DFT results

NaMoO2 (P-1), temperature: 900, bands: hse06, carriers: electrons, doping: 19 / phonons at Γ and the response to a field (r2SCAN) / static permittivity, as AMSET was given it: 12.6 / polar phonon's effective energy: 57 meV
YAsO3 (C2/c) / r2SCAN+rVV10 / largest acousto-optic figure of merit for longitudinal sound: 4.67 10⁻¹⁵ s³/kg / largest Brillouin figure n⁷p²/ρv: 286 10⁻⁹ m² s/kg / change of the mean refractive index with pressure: 4.47 10⁻³ per GPa / largest stress-optic coefficient: 14.01 per TPa
TiVFe4Ge2 (R-3m) / r²SCAN / energy of formation: -0.21 eV/atom
NaAlAs4 (Pnma), temperature: 600, bands: hse06, carriers: electrons, doping: 19 / r2SCAN's bands fitted to HSE06's (with spin-orbit coupling) / band gap of the bands used, in HSE06 with spin-orbit coupling: 0.77 eV
CoMnO2 (I-42d) / r2SCAN+U / largest atomic moment: 3.99 μB / magnetisation: 0.47 T / lead of parallel spins over the best other order: -151 meV per magnetic atom
SrHgZn4 (P-6m2) / G0W0@r2SCAN / lifetime of electrons at 2 eV by G0W0: 9.4 fs / inelastic mean free path of electrons at 2 eV by G0W0: 6.8 nm / inelastic mean free path of electrons at 5 eV by G0W0: 1.8 nm / lifetime of holes at 2 eV by G0W0: 5.2 fs / inelastic mean free path of holes at 2 eV by G0W0: 4.9 nm
SrTa2O6 (P-31m) / HSE / computed least direct gap: 6.10 eV / computed band gap with spin-orbit coupling: 6.06 eV / density: 6.96 g/cm³ / energy above competing phases: 16 meV/atom; vs lab value: SrTa2O6 (orthorhombic, Pnma): band gap 4.4 eV
RuZnSn (Fdd2) / r²SCAN / net moment: 0.00 μB/atom
rock-salt TaC / Eliashberg theory (on r2SCAN's linear response, with PBEsol's spin-orbit correction) / coherence length without defects in r2SCAN, with any correction for spin-orbit coupling: 54 nm / product of λ and the phonons' mean square energy in r2SCAN, with any correction for spin-orbit coupling: 1249 meV² / logarithmic mean energy of the phonons that couple: 19.5 meV
MnO2 (Pa-3) / r2SCAN+U / volume: 8.6 Å³/atom; vs lab value: MnO2 (P42/mnm): volume 9.26 Å³/atom (diffraction)
ordered In0.75Ga0.25 (P4/mmm) / r²SCAN / net moment: 0.00 μB/atom
CdAu2SiTe4 (I-42m) / r2SCAN+rVV10 / volume: 30.4 Å³/atom
ZnPt3O7 (P63) / r²SCAN / volume: 11.9 Å³/atom
NaBiSe2 (Fd-3m), (210) face / r2SCAN+rVV10 / surface energy: 0.49 J/m2
Mg3Hf5N8 (R-3m) / r²SCAN / shear modulus: 167 GPa / Young's modulus: 402 GPa
TlCuZrSe3 (Cmcm) / HSE / computed band gap: 1.04 eV
TiVSi4 (F222) / GGA-PBEsol / density: 4.47 g/cm³ / energy above competing phases: 14 meV/atom / states at Fermi level: 0.32 per eV per atom
AlSb (F-43m) / r2SCAN+rVV10 / lattice thermal conductivity along a at 300 K by the Boltzmann equation in r2SCAN: 56.30 W/(m K) / lattice thermal conductivity along b at 300 K by the Boltzmann equation in r2SCAN: 56.30 W/(m K) / lattice thermal conductivity along c at 300 K by the Boltzmann equation in r2SCAN: 56.30 W/(m K) / free path beyond which half of the heat is carried at 300 K by the Boltzmann equation in r2SCAN: 322.8 nm / mean lattice thermal conductivity with one isotope of each element at 300 K by the Boltzmann equation in r2SCAN: 58.70 W/(m K) / share of the heat-carrying phonons' scattering that is by four-phonon collisions at 300 K by the Boltzmann equation in r2SCAN: 21.0 %; vs lab value: thermal conductivity 0.57 W/(cm K) (cubic, 300 K), thermal conductivity 60 W/(m K) (sphalerite, 300 K)
CH2O2F2·HF (P21) / r2SCAN+rVV10 / bulk modulus: 14 GPa
NaAu4Ga2 (P2_1/c) / r2SCAN+rVV10 / volume: 18.0 Å³/atom; vs lab value: volume 18.04 Å³/atom (293 K, diffraction)
KInSn3Ge2 (Cmc2_1), temperature: 300, mass of: K, mass: 85.5 / Boltzmann equation in PET-MAD, on a structure that the potential relaxed and DFT didn't, with K's mass set to 85.5 / share of the lattice thermal conductivity that is tunnelling between modes at 300 K by the Boltzmann equation in a learned potential, with one element's mass changed: 3.89 % / share of the heat-carrying phonons' scattering that is by four-phonon collisions at 300 K by the Boltzmann equation in a learned potential, with one element's mass changed: 13.6 % / free path beyond which half of the heat is carried at 300 K by the Boltzmann equation in a learned potential, with one element's mass changed: 28.7 nm / lattice thermal conductivity along a at 300 K by the Boltzmann equation in a learned potential, with one element's mass changed: 3.07 W/(m K) / lattice thermal conductivity along b at 300 K by the Boltzmann equation in a learned potential, with one element's mass changed: 2.70 W/(m K) / lattice thermal conductivity along c at 300 K by the Boltzmann equation in a learned potential, with one element's mass changed: 1.71 W/(m K)
CsAl5S8 (I-4m2) / r²SCAN / bulk modulus: 47 GPa
In2GaAsSe3 (P3m1) / r2SCAN with independent particles and HSE06's gap, where absorption reaches 1 per μm (remark: by direct transitions alone, 0.33 eV above the indirect gap) / photon energy at which absorption reaches 1 per μm: 1.62 eV
ordered Hf0.5Ti1.5WAl (Pn-3m) / GGA-PBEsol / shear modulus: 59 GPa / Young's modulus: 158 GPa